Computed values

Li9Ge4 in P63/mmc, under +3.38% shear between [1-100] and [11-20] by DFT-PBE → electronic DOS in a window of about ±0.4 eV centered on the Fermi energy 0.206 states/eV per atom, E_strained − E_unstrained 1.522 meV per atom, shear stress 0.975 GPa
wurtzite CdSe in P63mc, +2.25% shear strain between [11-20] and [1-100] by DFT-PBE (remark: without LO-TO splitting) → ω_max(Γ) 173 cm⁻¹
SrHg2Si2 in Imm2, ε_biax = +1.2% in the (001) plane by SevenNet-l3i5 (machine-learned potential) → E_strained − E_unstrained 1.413 meV per atom, average in-plane normal stress (+ tensile, − compressive) 0.783 GPa
Pd5NiGe3 in Amm2, +2.4% [010] uniaxial strain by MACE-MPA-0 (machine-learned potential) → E_strained − E_unstrained 2.593 meV per atom, uniaxial stress (tension positive) 2.190 GPa
LiCdSn in P63/mmc, constrained to the LiMgSn lattice by revPBE+D3(BJ) (remark: doubtful) → electronic DOS in a window of about ±0.2 eV centered on the Fermi energy 0.431 states/eV per atom
HfVSe4, sheet, -1% uniaxial strain along a shortest lattice vector by DFT-PBE → E_vac − EF 5.43 eV
SiAl5 in C2/m by DFT-PBEsol → ΔHf 0.04 eV/atom
HfSi5C3Ge3 in P3m1 by DFT-PBEsol → ΔHf 0.12 eV/atom
macedonite (PbTiO3) by DFT-PBEsol → stiffness matrix element C44 56.54 GPa, S-wave velocity of the polycrystalline material 2.418 km s⁻¹, θD from elastic constants 343.9 K; vs measured: C44 69 GPa (tetragonal), Debye temperature 337 K (polycrystal, calorimetric, specific heat)
Li4CoCuIn2 in R3m, ε_biax = +1.5% in the (11-20) plane by DFT-PBEsol → electronic DOS in a window of about ±0.2 eV centered on the Fermi energy 0.530 states/eV per atom, spin polarization around the Fermi energy -15.52 %, maximum local spin moment 0.299 μ_B, E_strained − E_unstrained 2.414 meV per atom, average in-plane normal stress (+ tensile, − compressive) 1.734 GPa
RbO3Br in R3m by DFT (LDA) → mean high-frequency relative permittivity 2.749, static refractive index n(0) averaged over directions 1.658, birefringence n∥ − n⊥ relative to the optic axis -0.141
Mg4ZnO5 in R-3m by SevenNet-l3i5 (machine-learned potential) → ΔHf -2.42 eV/atom
PbSi4Ge5 in I-4m2, ε_biax = -1% in the (001) plane by PET-OMAD-S (machine-learned potential) → V/N 22.8 A^3/atom
TiSiO4 in P2, -3.6% uniaxial strain along [010] by PBEsol+U (remark: doubtful) → electron effective mass m* 2.01 m0
Ni2SnBi in P-6m2 by MACE-MPA-0 (machine-learned potential) → lowest Γ-point phonon frequency excluding acoustic modes (imaginary reported as negative) 106.7 cm⁻¹
IrMoO5 in Amm2, ε_biax = +1.6% in the (001) plane by DFT-PBE → electronic DOS in a window of about ±0.2 eV centered on the Fermi energy 0.285 states/eV per atom, E_strained − E_unstrained 10.80 meV per atom, average in-plane normal stress (+ tensile, − compressive) 7.758 GPa
tetragonal SiS2 in I-42d by GW (G0W0@PBE) → calculated band gap 4.27 eV
CoNiIn in P3m1, ε_biax = +1% in the (0001) plane by DFT-PBE → electronic DOS in a window of about ±0.2 eV centered on the Fermi energy 0.969 states/eV per atom, spin polarization around the Fermi energy -46.10 %, maximum local spin moment 1.089 μ_B
RuRhCo2 in P3m1, ε_biax = -1.5% in the (0001) plane by PW91 → calculated band gap 0.00 eV
HfSSe in P-3m1, P-3m1 ordering, 12% unlike pairs by DFT (LDA) (remark: doubtful: the gap is so narrow that the bands may be crossed or inverted) → calculated band gap 0.03 eV
K3NaS2O8 in P-3m1, at 5 GPa by DFT-PBEsol → volume strain εV -10.14 %
GeSi3O8 in P-4, +1% uniaxial strain along [100] by HSE06@PBE → calculated band gap 7.08 eV
TiWCo3Al3 in R-3m by DFT-PBEsol → V/N 12.9 A^3/atom
ordered Cs0.5Rb0.5MgI3 in P-6m2 by PET-MAD-S 1.6+D3(BJ) (machine-learned potential) → stiffness matrix element C44 4.27 GPa, Poisson's ratio (Voigt–Reuss–Hill average) 0.287, speed of sound (longitudinal, polycrystalline) 2.537 km s⁻¹, S-wave velocity of the polycrystalline material 1.386 km s⁻¹, θD from elastic constants 135.2 K